Calculated properties

crystal; space group; case; lab value; method; remark; result
body-centered cubic Ag; -; -; Ag (Fm-3m): volume 17.06 Å³/atom (diffraction); r²SCAN; -; V/N 17.4 Å³/atom
Y6Zr3O13Cl2F2; R-3m, rhombohedral; (10-17) slab; -; r2SCAN+rVV10; -; E_surf 0.95 J m-2
BaRh4Al4; P4/mmm, tetragonal; -; -; r²SCAN; -; B0 85 GPa
In3Ga3As2Se6; Pm; -; -; HSE; -; "calculated direct gap Eg^dir 1.26 eV; calculated band gap with SOC 1.23 eV"
TlNi3S4; Fmm2, orthorhombic; -; -; r²SCAN; the magnetic order is undecided; magnetization M 0.12 μB/atom
Cd2SiSeF6; I-42d, tetragonal; -; -; r²SCAN; -; magnetization M 0.00 μB/atom
BaLa2Ni6B6C3; I4/mmm, tetragonal; (116) slab, no spin; -; r²SCAN; -; vacuum work function 3.19 eV
Sr4GeTe2; I-42d, tetragonal; -; -; r2SCAN+rVV10; -; V/N 34.0 Å³/atom